First-principles data

1. Ta<sub>2</sub>W<sub>3</sub>Si<sub>10</sub> (I4/mmm): r²SCAN+rVV10 V/N 13.8 Å³ per atom
2. Cs3Mo2N5 (R-3c): HSE theoretical E<sub>gap</sub> 2.15 eV
3. HgPt<sub>2</sub>Te<sub>3</sub> (P-3m1): r²SCAN, intrinsic part, bands filled at 300 K r2SCAN SHC 267 ħ/e S/cm, r2SCAN spin Hall conductivity with spin polarization parallel to the spin current 16 ħ/e S/cm
4. KHf<sub>2</sub>Zr<sub>6</sub>As<sub>4</sub>Te<sub>8</sub> (P-3m1): r²SCAN formation enthalpy -1.20 eV per atom
5. tetragonal SrTiO<sub>3</sub> (I4/mcm): r²SCAN V/N 11.9 Å³ per atom [experiment: volume = 11.84 Å³/atom (diffraction)]
6. PbLa<sub>2</sub>Te<sub>4</sub> (I-42d): r²SCAN density ρ 7.07 g/cm³, decomposition energy ΔE<sub>d</sub> (compound minus competing phases) 41 meV atom⁻¹, cohesive energy of the solid 4.27 eV per atom
7. Ti<sub>3</sub>Sn<sub>7</sub>O<sub>20</sub> (Cmmm): r²SCAN maximum directional lattice thermal conductivity at room temperature from the Boltzmann transport equation with r2SCAN 18.67 W m-1 K-1
8. InSn<sub>4</sub>Sb<sub>7</sub> (P3m1): r²SCAN+rVV10 formation enthalpy -0.01 eV per atom